{"compound": "Na₂LiMoF₆", "space_group": "Fm-3m", "method": "HSE06", "max. atomic spin moment ms [μ_B]": 1.947}
{"compound": "Ba2SrNiO4", "space_group": "C2/c", "method": "r²SCAN+rVV10", "max. atomic spin moment ms [μ_B]": 1.368, "E_mix (ref. Ba₃NiO₄ and Sr₃NiO₄, both R-3c) [meV/atom]": 18.17}
{"compound": "Fe₂BiSbO₈", "space_group": "Immm", "system": "+2.4% [100] uniaxial strain, lateral dimensions fixed", "method": "PBEsol", "max. atomic spin moment ms [μ_B]": 1.897, "strain energy [meV/atom]": 6.458, "stress along the uniaxial loading direction (positive for tension) [GPa]": 7.504, "D(E) averaged from about 0.4 eV below to about 0.4 eV above EF [states/eV per atom]": 0.479}
{"compound": "Ba₂LaRuO₆", "space_group": "R-3", "system": "under biaxial strain of +1.5% in the (0001) plane, other dimensions fixed", "measured": "unstrained Ba2LaRuO6 (P-1): ordered moment = 1.96 μB (powder, for Ru, neutron diffraction)", "method": "r2SCAN", "remark": "not the ground state", "max. atomic spin moment ms [μ_B]": 1.837, "strain energy [meV/atom]": 6.492, "average in-plane stress (tensile positive) [GPa]": 4.233}
{"compound": "MnFe₂Al₃", "space_group": "P4/mmm", "method": "HSE06", "remark": "doubtful: the run may have ended in a false, metastable or unconverged electronic or spin state", "max. atomic spin moment ms [μ_B]": 4.198}
{"compound": "LaRhBiO₆", "space_group": "P312", "method": "HSE06", "max. atomic spin moment ms [μ_B]": 0.654}
{"compound": "MnS", "space_group": "Cmc21", "measured": "MnS (α, Fm-3m): ordered moment = 5 μB (for Mn, low temperature, neutron diffraction)", "method": "PBEsol+U", "max. atomic spin moment ms [μ_B]": 4.500}
{"compound": "antiperovskite Co₃InN", "method": "M06-SX", "max. atomic spin moment ms [μ_B]": 1.104}
{"compound": "MgV₂F₆", "space_group": "C2/m", "method": "HSE06+D3(BJ)", "remark": "not the ground state", "max. atomic spin moment ms [μ_B]": 2.437}
{"compound": "SrMoF₆", "space_group": "P312", "system": "under biaxial strain of +1.6% in the (11-20) plane, other dimensions fixed", "method": "BLYP", "max. atomic spin moment ms [μ_B]": 1.046}
{"compound": "Ag₂CrInO₄", "space_group": "C2/m", "method": "HSE06", "remark": "not the ground state", "max. atomic spin moment ms [μ_B]": 2.680}
{"compound": "MnPbF₆", "space_group": "P-1", "system": "lattice parameters set to MnSnF₆ values", "method": "HISS", "max. atomic spin moment ms [μ_B]": 2.671}
{"compound": "ScFeO₃", "space_group": "Amm2", "measured": "ScFeO3 (R3c): ordered moment = 3.71 μB (for Fe, roughly, at 5 K)", "method": "mBEEF", "remark": "not the ground state", "max. atomic spin moment ms [μ_B]": 4.102}
{"compound": "ilmenite-type ZnMnO₃", "method": "r2SCAN", "max. atomic spin moment ms [μ_B]": 2.654}
{"compound": "YCrF6", "space_group": "R-3", "system": "-3% biaxial strain in the (0001) plane", "method": "PBEsol", "max. atomic spin moment ms [μ_B]": 2.492, "strain energy [meV/atom]": 0.472, "average in-plane stress (tensile positive) [GPa]": -0.208}
{"compound": "Cs₂SrMnBr₆", "space_group": "Fm-3m", "method": "r²SCAN+rVV10", "max. atomic spin moment ms [μ_B]": 4.591}